antiperovskite MgCCo3 in Pm-3m by MACE-MPA-0 (machine-learned potential) => cell volume per atom 10.7 Å³/atom
HfZr2TiO8 in P-42m, at 2.5 GPa by PET-OMAD-S (machine-learned potential) => cell volume per atom 10.6 Å³/atom
Ga<sub>2</sub>In<sub>2</sub>S<sub>3</sub>Se in #156, biaxially strained by +1% in the (0001) plane by PET-MAD-S 1.6+D3(BJ) (machine-learned potential) => cell volume per atom 24.9 Å³/atom
TiWMoSi6 in Fmm2 by DFT (PBEsol) => cell volume per atom 13.5 Å³/atom
Cd<sub>5</sub>Se<sub>2</sub>Te<sub>3</sub> in #119, at 4 GPa by bond-order (force field) => cell volume per atom 28.7 Å³/atom
Ag<sub>2</sub>LiSb in #225 by PET-MAD-S 1.6 (machine-learned potential) => cell volume per atom 18.9 Å³/atom
In<sub>4</sub>Se<sub>3</sub>S in #156 by PBE+D3(BJ) => cell volume per atom 28.5 Å³/atom
Ni8GeSi7 in Cm by DFT (PBEsol) => cell volume per atom 12.0 Å³/atom
trigonal tellurium in #152 by DFT (PBE) => cell volume per atom 34.8 Å³/atom [observed: volume = 33.99 Å³/atom (diffraction)]
SiSn in R-3m, +2% biaxial strain in the (11-20) plane by TPSS => cell volume per atom 28.5 Å³/atom
AlInN<sub>2</sub> in #160, +1.6% uniaxial strain parallel to [0001] by PET-OMAD-S (machine-learned potential) => cell volume per atom 13.0 Å³/atom
Ni4GeSi3 in P21, -3% biaxial strain in the (001) plane by CHGNet 0.3.0 (machine-learned potential) => cell volume per atom 12.3 Å³/atom
lithium fluoride (LiF) in #225, at 20 GPa by r2SCAN meta-GGA => cell volume per atom 6.6 Å³/atom [observed: LiF (Fm-3m) at ambient pressure: volume = 8.17 Å³/atom (diffraction)]
HgSnSe<sub>2</sub> in #123, at 1.5 GPa by MACE-MPA-0 (machine-learned potential) => cell volume per atom 25.2 Å³/atom
Rb2AgSbBr6 in Fm-3m by r2SCAN meta-GGA => cell volume per atom 34.8 Å³/atom
In<sub>4</sub>AuNi<sub>7</sub> in #187, at 16 GPa by MACE-MPA-0 (machine-learned potential) => cell volume per atom 13.5 Å³/atom
AlGa<sub>2</sub>As<sub>3</sub> in #44 by PBEsol+D3(BJ) => cell volume per atom 22.4 Å³/atom
SbCo<sub>2</sub>GaO<sub>6</sub> in #146 by PBE+U => cell volume per atom 10.9 Å³/atom
Sr2RhO4 in I4/mmm by DFT (PBEsol) => cell volume per atom 13.4 Å³/atom
SiGe in #187, -1.6% uniaxial strain parallel to [11-20] by DFT (PBE) => cell volume per atom 21.8 Å³/atom
PdPt<sub>3</sub>GeSi<sub>3</sub> in #6, -3.6% uniaxial strain parallel to [010] by PET-OMat-S (machine-learned potential) => cell volume per atom 15.5 Å³/atom
MnPdFe<sub>2</sub> in #156 by SevenNet-l3i5 (machine-learned potential) (remark: not the ground state) => cell volume per atom 11.8 Å³/atom
β′-AgMg, biaxially strained by +0.75% in the (111) plane by DFT (PBEsol) => cell volume per atom 17.9 Å³/atom [observed: unstrained AgMg (Pm-3m): volume = 18.00 Å³/atom (diffraction)]
Pt<sub>2</sub>Co<sub>3</sub>Fe<sub>5</sub> in #123 by DFT-LDA => cell volume per atom 11.6 Å³/atom
Ag2TaNbO6 in P4/mmm by DFT (PBE) => cell volume per atom 12.7 Å³/atom
Cd2MnV2O8 in Cmce by PBE+U => cell volume per atom 13.6 Å³/atom
AuPd<sub>2</sub>AgGe<sub>2</sub> in #156 by DFT (PBEsol) => cell volume per atom 16.0 Å³/atom
indium monosulfide (InS) in #12, biaxially strained by +1% in the (001) plane by revPBE+D3(BJ) => cell volume per atom 22.6 Å³/atom [observed: unstrained InS (Pnnm): volume = 23.29 Å³/atom (diffraction)]
Al<sub>6</sub>NbTa in #123 by DFT (PBE) => cell volume per atom 16.0 Å³/atom
Co<sub>2</sub>Ir in #164, +2.4% uniaxial strain parallel to [0001] by DFT-LDA (remark: not the ground state) => cell volume per atom 11.7 Å³/atom
TiHf<sub>4</sub>C<sub>5</sub> in #71, biaxially strained by +1.6% in the (100) plane by DFT (PBEsol) => cell volume per atom 12.1 Å³/atom
Th2Al in I4/mcm by r2SCAN meta-GGA => cell volume per atom 28.2 Å³/atom